Simulation summary

| Crystal | Symmetry | Case | Functional | Remark | Atomic volume [Å^3/atom] | observed |
|---|---|---|---|---|---|---|
| Cu2Bi2HfO4SeS | Cmcm | - | PBEsol | - | 15 | - |
| C10H8ClNO2S | P-1 | - | HSE06+D3 | - | 12 | - |
| MnO₆Sr₂W | P2₁/c, #14 | (100) in-plane biaxial strain of +2.4% | r2SCAN | not the ground state | 13 | unstrained MnO6Sr2W (P21/c): volume = 12.92 Å³/atom (diffraction) |
| AlLaS₃ | R3̄c, #167 | [11̄00] axis strained uniaxially by +3% | PBEsol | - | 20 | - |